Calculated properties

## ordered Mg₀.₄Zn₀.₆O in #160, gallium atom occupying a zinc lattice site (Ga(Zn)) (site 3 of 3), 16.7% Ga-doped
PBEsol+D3(BJ) results
calculated gap between filled and empty levels: 0.000 eV

## GaAlAsP in Cm, (010) surface, 17.7 Å film
HSE06@PBE results
ionization potential: 5.70 eV

## BiSbSe₃ in #160, atomically thin sheet, thickness 1 layer
PBEsol+D3(BJ) results
remark: doubtful
ionization potential: 5.73 eV

## Ga₃PAsSb in #156, bismuth atom occupying an antimony lattice site (Bi(Sb)), 1 out of 4
DFT-PBEsol results
substitution energy: 0.57 eV

## LiC₆ in #191, neutral nitrogen interstitial (Nᵢ), lithium-rich, 42 atoms/cell
r2SCAN+D4 results
remark: doubtful: it includes the strain energy of another functional's geometry
defect formation energy: 5.07 eV

## rutile hafnium(IV) oxide, (001)-oriented surface, 9.6 Å slab
DFT-PBEsol results
calculated smallest direct gap: 4.033 eV
measured: bulk HfO2 (monoclinic, P21/c): smallest direct gap = 5.61 eV (powder, 300 K, diffuse reflectance)

## Y₂Sc₂InN₅ in #12, (100)-oriented surface, 14.4 Å slab
hybrid DFT (HSE06) results
calculated smallest direct gap: 1.033 eV

## VMo3S8 in Pm
r2SCAN+D3(BJ) results
density of states within about 0.4 eV of the Fermi level: 0.408 states/eV per atom